DFT results

[MS-PBEl] Li3Al2GaO6 [Cm]: volume = 10.5 A^3/atom
[r2SCAN+SOC] Ga4AlBN4BiSb [Cm]: volume = 14.9 A^3/atom
[HSE06] Cu4Cd2HfSnS8 [Amm2]: volume = 21.5 A^3/atom
[HSE06] Sc4Cu5Ag [Amm2]: volume = 16.8 A^3/atom
[PBEsol] orthorhombic Cd2SnO4: volume = 12.6 A^3/atom; vs observed: volume 12.51 Å³/atom (diffraction)
[HSE12s] Zn2SnGeP4 [I-4]: volume = 21.4 A^3/atom
[rev-vdW-DF2] ZrW2O8 [P-3m1]: volume = 16.3 A^3/atom; vs observed: ZrW2O8 (P213): volume 17.44 Å³/atom (diffraction)
[PET-MAD-S 1.6 (machine-learned potential)] Zr3NbTa2Au4 [Amm2]: volume = 19.0 A^3/atom
[MACE-MPA-0 (machine-learned potential)] ScInTe2 [R3m]: volume = 31.4 A^3/atom
[PBEsol] Sb4In2Se3S5Cl2 [P1] (remark: doubtful): volume = 22.9 A^3/atom
[HSE06] HfSc2Pt2Ag3 [Amm2]: volume = 19.1 A^3/atom
[r2SCAN] Y2VAsO8 [I-4]: volume = 11.8 A^3/atom